Benchmark for α-LiZnPO4

Volume
- calculated, RPBE: 13.07 Å³/atom
- calculated, BLYP: 12.81 Å³/atom
- calculated, r²SCANh: 11.88 Å³/atom
- calculated, revPBE+D3: 11.9 Å³/atom
- calculated, PBE0: 12.14 Å³/atom
- calculated, r²SCAN+D4: 11.76 Å³/atom
- calculated, r²SCAN: 11.95 Å³/atom
- calculated, LDA: 11.43 Å³/atom
- calculated, B3LYP: 12.38 Å³/atom
- calculated, PBEsol: 12.03 Å³/atom
- calculated, HSE06: 12.16 Å³/atom
- calculated, revPBE: 12.97 Å³/atom
- calculated, PBE: 12.51 Å³/atom
- calculated, r²SCAN0: 11.8 Å³/atom
- measured: 11.97 Å³/atom (diffraction)
- measured: 12.02 Å³/atom (diffraction)